DFT results

Formula  Symmetry  Functional  Calculated least direct gap with spin-orbit coupling [eV]  measured
silver indium tungstate (AgInW2O8)  P2/c  r²SCAN  2.39  AgInW2O8 (P2/c): band gap 3.12 eV (nanostructure, UV-vis diffuse reflectance)
thallium barium molybdenum oxide (Tl2BaMo2O8)  R-3m  r²SCAN  3.86  -
Bi2OSe2  Cmc21  r2SCAN+rVV10  0.87  -
BaO8P2Pt  C2/m  r²SCAN  2.35  -
K3IrH6  Fm-3m  r²SCAN  3.35  -
silver bismuth fluoride (AgBi4F13)  I-4  r²SCAN  3.51  -
Mg5STe4  I-4m2  r2SCAN+rVV10  2.52  -
potassium beryllium iodide (K2BeI4)  P21/m  r2SCAN+rVV10  4.23  -
Ge2O6Sn  C2/c  r²SCAN  3.16  -
AgCa2S4Sb  Fmm2  r²SCAN  1.08  -
AsMgSbSr2  Cmc21  r2SCAN+rVV10  1.26  -
HfZrO4  P21/c  r²SCAN  4.26  -
antimony trisulfide (Sb2S3)  P-1  r2SCAN+rVV10  2.19  Sb2S3 (Pnma): smallest direct gap 1.72 eV (single crystal, optical absorption)
Nb2O11Te3  P21212  r²SCAN  3.03  -
AgSbSeS  R3m  r2SCAN+rVV10  1.21  -
Ba2HfS2Se2  I4/mmm  r2SCAN+rVV10  0.85  -
Rb2HgSnTe4  I-42m  r2SCAN+rVV10  1.06  -
delta-bismuth triborate  -  r²SCAN  3.52  -
calcium zinc tungsten nitride (CaZn2WN4)  Pmn21  r²SCAN  3.12  -
O6RhTeY  P-31c  r²SCAN  2.59  -
Rb2Hg3Te4  Pbcn  r2SCAN+rVV10  1.34  -
tristrontium diantimonide (Sr3Sb2)  P-3m1  r2SCAN+rVV10  1.20  -
SbSiTe3  R-3  r2SCAN+rVV10  0.50  band gap 0.6 eV (powder, optical absorption edge)
thorium triselenide (ThSe3)  P21/m  r2SCAN+rVV10  1.46  -
Ca2LaO6Sb  Pc  r²SCAN  4.94  -
silver iridium sulfide (AgIrS2)  P21/m  r²SCAN  1.30  -
Bi2WO4(TeO3)2  C2/c  r2SCAN+rVV10  3.00  -
bismuth copper oxyselenide (BiCuOSe)  P4/nmm  r²SCAN  0.21  -
AsSe2Te  P1  r2SCAN+rVV10  1.21  -
Sc2(TeO3)3  P21/c  r²SCAN  3.79  -
GeHg2P4Si  I-4  r²SCAN  0.99  -
NaTlO2  R-3m  r²SCAN  1.10  -